hexagonal Sc$_2$PtC (P6$_3$/mmc) | hybrid DFT (HSE06) | calculated least direct gap: 0.40 eV
monoclinic cesium carbonate (P2$_1$/c) | DFT (r2SCAN) | calculated band gap: 3.99 eV
Pb2TiTcO6 (Pma2) | DFT (r2SCAN) | formation energy: -2.01 eV/atom
orthorhombic AuOBr (Cmme) | r²SCAN+D4 | calculated excess of a free layer's least direct gap over its band gap: 0.00 eV | depth of a free layer's highest filled level below the vacuum's: 7.12 eV | step in the vacuum level across a free layer: 0.00 eV | calculated excess of a free layer's band gap over the crystal's: 0.41 eV | net moment of a free layer: 0 μB per nm²
trigonal erbium oxyselenide (P$\bar{3}$m1) | DFT-PBE | density: 8.72 g/cm³ | energy above competing phases: -74 meV/atom
orthorhombic Ag$_3$B$_5$O$_9$ (P2$_1$2$_1$2$_1$) | DFT (r2SCAN) | formation energy: -1.96 eV/atom
monoclinic HgPdS$_2$ (C2/m) | DFT (r2SCAN) | density: 7.03 g/cm³ | energy above competing phases: 20 meV/atom | cohesive energy: 2.95 eV/atom
hexagonal RaCoO$_3$ (P6$_3$/mmc) | r²SCAN+U | formation energy: -1.90 eV/atom
BaAu2S2 (I41/amd) | r²SCAN+rVV10 | volume: 26.3 Å³/atom [experiment: volume 26.10 Å³/atom (293 K, diffraction)]
tetragonal TiReGe (P4/nmm) | DFT (r2SCAN) | magnetic moment: 0.00 μB/atom
Hf6C5 (P-3m1) | DFT (r2SCAN) | volume: 13.6 Å³/atom
monoclinic sodium orthoniobate (P2$_1$) | DFT (r2SCAN) | formation energy: -2.36 eV/atom
CoNiAl2 (P4/mmm) | DFT (r2SCAN) | density: 6.09 g/cm³ | energy above competing phases: -7 meV/atom | cohesive energy: 4.75 eV/atom | states at Fermi level: 0.21 per eV per atom
orthorhombic Li$_2$Cu$_2$O$_3$ (Immm) | DFT (r2SCAN) | calculated least direct gap: 1.66 eV
trigonal copper germanium selenide (P3) | DFT-PBE | formation energy: -0.18 eV/atom [experiment: Cu2GeSe3 (Cc): formation enthalpy -170 kJ/mol (at 298 K, by electromotive force measurements)]
orthorhombic TaI$_2$Cl$_3$ (Pmmn) | r²SCAN+D4 | volume: 38.1 Å³/atom
cubic NaFeAlH$_6$ (F$\bar{4}$3m) | DFT-PBE | formation energy: 0.06 eV/atom
LuIG (Lu$_3$Fe$_5$O$_{12}$) | r²SCAN+U | shear modulus: 77 GPa | Young's modulus: 201 GPa
KBiFe2O5 (R3) | r²SCAN+U | volume: 15.2 Å³/atom
cubic Laves phase LaRu$_2$ | DFT-PBE | volume: 19.1 Å³/atom [experiment: volume 19.10 Å³/atom (diffraction)]
monoclinic TlAuI$_2$ (C2/m) | hybrid DFT (HSE06) | formation energy: -0.45 eV/atom
monoclinic Tl$_2$SnS$_3$ (C2/m) | r²SCAN+rVV10 | density: 6.60 g/cm³ | cohesive energy: 3.40 eV/atom [experiment: density 6.27 g/cm³ (monoclinic)]
cubic GdRhH$_3$ (Pm$\bar{3}$m) | DFT (r2SCAN) | volume: 9.9 Å³/atom
RaGa2Te4 (I-4) | r²SCAN+rVV10 | density: 5.49 g/cm³ | energy above competing phases: 64 meV/atom | cohesive energy: 3.38 eV/atom